Simulation summary

- NaMgAs (space group Pnma): HSE06 hybrid DFT computed VBM–CBM gap 1.76 eV
- B₂Mg₂Pd (space group P6₃/mmc): r2SCAN meta-GGA net spin moment 0.00 Bohr magnetons per atom
- CaNNi (space group P4₂/mmc): r2SCAN meta-GGA formation energy per atom -0.76 eV per atom
- elpasolite-type F₆FeK₂Li (space group Fm3̄m): r2SCAN+U net spin moment 0.00 Bohr magnetons per atom
- ordered Cs₀.₅Rb₀.₅N₃ (space group P4/m): r2SCAN meta-GGA volume 20.3 Å3/atom
- Sc2O3 (space group R-3c): r2SCAN meta-GGA volume 11.7 Å3/atom; vs expt.: Sc2O3 (Ia-3): volume 11.96 Å³/atom (diffraction)
- H₃I₂IrLu₂ (space group P3m1): DFT (PBE) volume 21.7 Å3/atom
- GeI₂Sc₂ (space group R3̄m): HSE06 hybrid DFT computed VBM–CBM gap 0.41 eV
- Na3V5O14 (space group P31m): r2SCAN meta-GGA formation energy per atom -2.45 eV per atom
- Cl₂O₁₁Te₄Th₂ (space group P1̄): r2SCAN+rVV10 crystal density 5.74 g/cm³, E_compound − E_competing phases -9 meV atom⁻¹, cohesive energy 5.08 eV per atom
- NiP₃Si₂ (space group Imm2): PBEsol, harmonic softest optical mode frequency at q = 0 in GGA-PBEsol (negative if unstable) 131 cm⁻¹, highest Γ-point phonon frequency without LO-TO splitting (PBEsol) 506 cm⁻¹, minimum phonon wavenumber over wave vectors that double the unit cell (DFT-PBEsol, negative when imaginary) 72 cm⁻¹, GGA-PBEsol frequency of the leading phonon instability (negative, 0 if absent) 0 cm⁻¹, highest phonon frequency calculated with PBEsol 506 cm⁻¹, ⟨ωph⟩ from PBEsol 305 cm⁻¹
- Rb2HgSe2 (space group Pbam): r2SCAN+rVV10 net spin moment 0.00 Bohr magnetons per atom